Simulation summary

crystal	symmetry	case	experiment	functional	remark	result
CsKTeCl6	F-43m	+1.5% biaxial strain in the (111) plane	-	PET-MAD-S 1.6 (machine-learned potential)	-	strain-induced change in total energy 1.017 meV/atom; average in-plane stress (tensile positive) 0.344 GPa
IrPt2	Immm	-	-	DFT (PBE)	-	cell length a 2.799 Å; b lattice parameter 3.914 Å; c lattice constant 8.329 Å; crystallographic density Dx 21.20 g cm⁻³; mean nearest-neighbour (NN) spacing 2.755 Å; shortest bond length from Ir to its first coordination sphere 2.770 Å
Sc5N4P	C2/m	-	-	DFT (PBE)	-	cell length a 10.94 Å; b lattice parameter 3.242 Å; c lattice constant 8.382 Å; crystallographic density Dx 3.976 g cm⁻³; mean nearest-neighbour (NN) spacing 2.237 Å; lattice parameter β (conventional cell) 118.9 degrees
TbCo2Si	Pnma	-	-	DFT (PBE)	-	V/N 15.0 Å³/atom
InGaSbAs	R3m	-	-	MACE-MPA-0 (machine-learned potential)	-	V/N 30.2 Å³/atom
wurtzite GaN	P63mc	-1% uniaxial strain along [0001]	-	DFT (PBEsol)	-	strain-induced change in total energy 1.471 meV/atom
Sn3Ge2SiN8	Pm	+0.75% uniaxial strain along [100]	-	DFT (PBE)	-	strain-induced change in total energy 0.285 meV/atom; stress along the uniaxial loading direction (positive for tension) 0.977 GPa
SnSiO4	P321	-	-	HSE03	-	computed Eg^dir 3.826 eV
GeSiO4	P1	C2 order with 75% unlike pairs	-	DFT (PBE)	-	V/N 16.2 Å³/atom
TlNaBa2I6	P4/mmm	on the lattice of TlNaPb2I6	-	HSE06@PBE	-	computed Eg^dir 2.167 eV
HfS2 (hafnium disulfide)	P6_3/mmc	-	-	PBE+D3(BJ)	doubtful	DOS within ~0.2 eV of EF 0.108 states/eV per atom
CsCl-type MnHg	Pm-3m	-	ordered moment = 3.9 μB (for Mn, neutron diffraction)	DFT (LDA)	-	DOS within ~0.4 eV of EF 0.644 states/eV per atom; highest spin moment of any atom 3.280 μ_B
W2CoNi	Pmmm	-	-	RPBE	doubtful: it includes the strain energy of another functional's geometry	enthalpy of formation 0.07 eV per atom
Ti	Fm-3m	-	Ti (P63/mmc): shear modulus = 45 GPa (298 K, annealed); Ti (α, hcp, P63/mmc): Young's modulus = 116 GPa (annealed)	DFT (PBEsol)	-	DOS within ~0.2 eV of EF 1.644 states/eV per atom; ⟨vF⟩ 3.561 10⁵ m/s; Hill shear modulus 37.47 GPa; Hill-averaged Young's modulus 101.5 GPa; c11 141.4 GPa; c12 104.3 GPa
SiSn	Pmma	-2.4% biaxial strain in the (100) plane	-	DFT (PBEsol)	-	maximum distance from Si to its first-shell neighbors 2.551 Å; strain along the (100) plane normal 1.617 %
NbSiC2	P6_3mc	-	-	DFT (PBEsol)	-	DOS within ~0.2 eV of EF 0.417 states/eV per atom
TiMoCSi	R3m	-	-	PET-MAD-S 1.6 (machine-learned potential)	-	lowest zone-centre optic mode frequency (negative when imaginary) 185.6 cm⁻¹
MgNiCr4O8	F-43m	-	-	SCAN	doubtful: it includes the strain energy of another functional's geometry	enthalpy of formation -2.43 eV per atom
V2O5 (vanadium pentoxide)	-	freestanding sheet, +1.5% uniaxial strain along a shortest lattice vector	-	DFT (PBE)	-	strain-induced change in total energy 1.183 meV/atom; in-plane uniaxial stress (+ tensile, − compressive) 0.906 N/m
B1 lanthanum bismuthide	-	-	bulk modulus = 52 GPa (rock salt (B1), powder, high-pressure synchrotron XRD)	PET-MAD-S 1.6 (machine-learned potential)	-	K0 40 GPa
Al2AsSb	R3m	+2% uniaxial strain along [11-20], other dimensions held	-	PET-MAD-S 1.6 (machine-learned potential)	without LO-TO splitting	maximum zone-center phonon frequency (no LO-TO splitting) 348 cm⁻¹
SnNiPF	P4/mmm	at 12 GPa	-	DFT (LDA)	-	net magnetization 0.16 μB/atom
SrTiO3 (strontium titanate)	R3m	-	SrTiO3 (Pm-3m): electron mass = 1.5 mₑ (a cyclotron mass, at a low temperature, by quantum oscillations, on electron-doped single crystals)	WC	-	electron effective mass 0.61 m_0
LaTeCl	P4/nmm	-	-	PBEsol+D3	-	V/N 27.3 Å³/atom
TiCoNi2Al2	P3m1	+3% biaxial strain in the (0001) plane	-	DFT (PBE)	-	strain along the (0001) plane normal -1.574 %
P2FeGaO6	R3m	-	-	DFT (PBEsol)	-	V/N 12.6 Å³/atom
BeSO4 (beryllium sulfate)	F-43m	-	-	DFT (PBE)	without LO-TO splitting	maximum zone-center phonon frequency (no LO-TO splitting) 1157 cm⁻¹
ZrTiO4 (zirconium titanate)	I-4m2	-	ZrTiO4 (alloy, Pbcn): band gap = 3.65 eV (diffuse reflectance at room temperature)	hybrid DFT (HSE06)	-	computed band-gap energy 3.69 eV
GeSn3O4	P4mm	-	-	DFT (r2SCAN)	-	electron effective mass 0.26 m_0
Pb2FeSnO6	P4/mmm	-	-	DFT (r2SCAN)	doubtful: it includes the strain energy of another functional's geometry	enthalpy of formation -1.49 eV per atom
HfSi2O6	C222	-2.4% biaxial strain in the (100) plane	-	DFT (PBE)	-	maximum distance from Hf to its first-shell neighbors 1.943 Å; strain along the (100) plane normal 2.392 %
TaNbN2	Pc	-	-	WC	doubtful: it includes the strain energy of another functional's geometry	enthalpy of formation -1.51 eV per atom